{"compound": "Mn2Co5Pt", "space_group": "P4mm", "method": "LDA", "net magnetic moment [μB per atom]": 1.78}
{"compound": "PuRb2Cl6", "space_group": "No. 164", "method": "PBEsol", "bulk modulus [GPa]": 14}
{"compound": "MgTiAg4", "space_group": "Cmmm", "system": "+1.5% uniaxial strain along [100], other dimensions held", "method": "MACE-MPA-0 (machine-learned potential)", "energy relative to the unstrained cell [meV/atom]": 2.117, "uniaxial stress, positive in tension [GPa]": 2.496}
{"compound": "KNbO3", "space_group": "Pm-3m", "system": "at 8 GPa", "method": "DD-r2SCANH", "computed band gap [eV]": 3.43}
{"compound": "ordered In0.6Ga0.4Sb", "space_group": "No. 12", "method": "PET-MAD-S 1.6 (machine-learned potential)", "formation energy [eV per atom]": 0.01}
{"compound": "ZnNiFeTi", "space_group": "No. 216", "method": "PBEsol", "bulk modulus [GPa]": 193}
{"compound": "nevskite (bismuth monoselenide)", "system": "-1.5% uniaxial strain along [1-100]", "method": "rVV10", "volume [Å³ per atom]": 30.9, "experimental value": "unstrained BiSe (Fm-3m): volume 26.87 Å³/atom (diffraction)"}
{"compound": "Ni5Mn", "space_group": "No. 189", "system": "-2.25% biaxial strain in the (0001) plane", "method": "BLYP+SOC", "net magnetic moment [μB per atom]": 0.87}
{"compound": "W2Ta3Si3", "space_group": "No. 44", "method": "PET-OMat-S (machine-learned potential)", "remark": "without LO-TO splitting", "highest zone-center phonon frequency [cm⁻¹]": 325}
{"compound": "Cu3NbTi4", "space_group": "No. 123", "method": "MACE-MPA-0 (machine-learned potential)", "remark": "doubtful: it relaxed to a cell whose proportions differ from the given one's by over 8%", "lowest optical phonon at the zone centre (negative if imaginary) [cm⁻¹]": 79.10}
{"compound": "dicobalt boride (Co2B)", "space_group": "No. 194", "method": "PBEsol", "remark": "without LO-TO splitting", "highest zone-center phonon frequency [cm⁻¹]": 696}
{"compound": "V7NbC8", "space_group": "No. 156", "method": "r2SCAN", "reflectance at 589 nm [%]": 37.65, "refractive index at 589 nm": 2.800, "extinction coefficient at 589 nm": 1.877, "refractive index at 193 nm": 2.221, "extinction coefficient at 193 nm": 2.723}